LAK predicts that the niobium tungsten vanadium oxide Nb₂WVO₈ (space group Cmm2) has an average DOS within approximately ±0.4 eV of the Fermi level of 0.215 states/eV per atom, a near-EF spin polarization of 34.16 % and a maximum local spin moment of 2.036 μ_B. DFT (r2SCAN) predicts that Ni₃S₄ (trinickel tetrasulfide) (space group Fd-3m) has an average DOS within approximately ±0.4 eV of the Fermi level of 0.515 states/eV per atom. As measured, MnPdSb (F-43m) has an ordered moment of 3.95 μB (for Mn, XMCD sum rules). SCAN predicts that half-Heusler MnPdSb (space group F-43m) (spins ferromagnetic) has an average DOS within approximately ±0.4 eV of the Fermi level of 0.321 states/eV per atom, a near-EF spin polarization of 27.45 % and a maximum local spin moment of 4.184 μ_B. WC predicts that the Fe-Co-Pt compound Fe₈Co₇Pt (space group P4/mmm) has an average DOS within approximately ±0.4 eV of the Fermi level of 0.773 states/eV per atom, a near-EF spin polarization of -57.14 % and a maximum local spin moment of 2.883 μ_B.